r²SCAN+rVV10, from the optical spectrum predicts that Ta₂Si₂N₅ (P-6m2) has a plasma energy of the free electrons of 2.11 eV.

an optimally tuned hybrid (PBE-based) gives Sr₂LuIn₃O₈ (strontium lutetium indium oxide) (Pmn2₁) a tuned share of exact exchange at short range of 24.6 % and a spread of the Wannier function that it's tuned on of 1.17 Å².

r²SCAN gives Ruddlesden-Popper K₃Zn₂F₇ a static dielectric constant of 7.5.

DD-r²SCANH with spin-orbit coupling predicts that YAgS2 (P-421m) has a calculated band gap of 2.49 eV.

r²SCAN gives AgRhS2 (Fd-3m) a formation energy of -0.34 eV/atom.

r²SCAN gives CuAuSe₄ (copper gold selenide) (P2₁/m) a density of 7.06 g/cm³, an energy above competing phases of -6 meV/atom and a cohesive energy of 3.02 eV/atom.

r²SCAN with spin-orbit coupling gives MgZrN₂ (magnesium zirconium nitride) (P-6m2) a band gap with spin-orbit coupling in r2SCAN of 0.75 eV.

r²SCAN predicts that intermetallic TbHg₆Tl (Fm-3m) (remark: 4f moments left out) has a magnetic moment of 0.00 μB/atom.

r²SCAN predicts that intermetallic LiYbGa₄ (P-6m2) has a magnetic moment of 0.00 μB/atom.

r²SCAN predicts that intermetallic LiCu₃Ga₂ (P-3m1) has a volume of 12.7 Å³/atom.

r²SCAN predicts that Na₂BiSbS₄ (Ccc2) has a magnetic moment of 0.00 μB/atom.

r²SCAN predicts that CaY₂O₄ (calcium yttrium oxide) (Fd-3m) has a volume of 15.8 Å³/atom.

r²SCAN+rVV10 gives Ag₂PtBr₆ (silver platinum bromide) (P-31m) a magnetic moment of 0.00 μB/atom.

r²SCAN+rVV10 gives In₂GaPS₂ (P3m1) a density of 4.50 g/cm³, an energy above competing phases of 46 meV/atom and a cohesive energy of 3.60 eV/atom.

r²SCAN predicts that C15 LaRu₂ (Fd-3m) has a Fermi velocity of 3.52 10⁵ m/s.

linear response in PBEsol gives YZrN₂ (yttrium zirconium nitride) (I4₁/amd) an electron-phonon coupling λ of 0.54.

r²SCAN predicts that Mo₃BeC₄ (molybdenum beryllium carbide) (R-3m) has a volume of 9.6 Å³/atom.

r²SCAN+rVV10 predicts that Pb2Ru(CN)6 (P-3) (remark: without LO-TO splitting) has a highest zone-center phonon of 2179 cm-1.

r²SCAN gives L10 PdCd a density of 10.75 g/cm³, a cohesive energy of 3.05 eV/atom and a states at Fermi level of 0.23 per eV per atom.

r²SCAN+rVV10 gives HgVAsO6 (P3) a volume of 11.4 Å³/atom.

r²SCAN gives HfTiO₄ (hafnium titanium oxide) (Pca2₁) a bulk modulus of 156 GPa. As measured, HfTiO4 (columbite-type (alpha-PbO2), disordered cations, Pbcn) has a bulk modulus of 147 GPa (ceramic, 300 K, high-pressure x-ray diffraction).

the Bethe-Salpeter equation (on r²SCAN's bands) gives SeO2 (P212121) a binding energy of the lowest singlet exciton by the Bethe-Salpeter equation of 1.105 eV, a height of the first bright exciton above the lowest singlet of 112 meV, a separation of the lowest singlet from the first that isn't dark of 112 meV, a total oscillator strength of the first bright exciton of 2.48 per nm³, a best-polarised oscillator strength of the first bright exciton of 7.4 per nm³ and a height of the lowest singlet exciton above the lowest triplet of 471.9 meV.

linear response in PBEsol gives CaRhGe2 (Cmcm) an electron-phonon coupling λ of 0.82.

HSE predicts that GaAsH₂Br₂ (C222₁) has a calculated least direct gap of 3.93 eV.

r²SCAN predicts that xenotime YPO4 (I41/amd) has a volume of 12.0 Å³/atom. When it is measured, the volume is 11.87 Å³/atom (diffraction).

r²SCAN+rVV10 gives Si₉Sb (I-4m2) a share of sunlight that a flat surface absorbs of 62 %, a plasmonic quality −ε1/ε2 at 633 nm of 0.00 and a reflectance at 633 nm of 29 %.

r²SCAN predicts that intermetallic RhIr₇ (Fm-3m) has a formation energy of -0.01 eV/atom.

phonons at Γ and the response to a field (r²SCAN) predicts that 3R-CuAlO₂ (temperature: 300, bands: hse06, carriers: holes, doping: 19) has a static permittivity, as AMSET was given it of 9.0 and a polar phonon's effective energy of 81 meV.

HSE predicts that Sn₃Se₂S₄ (C2/m) has a calculated band gap of 1.64 eV.

HSE predicts that NaAsF6 (R-3) has a formation energy of -2.51 eV/atom.

r²SCAN predicts that RbAlH4 (F-43m) has a magnetic moment of 0.00 μB/atom.

GGA-PBEsol gives Ti₃O₄ (titanium oxide) (I4/mmm) a formation energy of -2.91 eV/atom.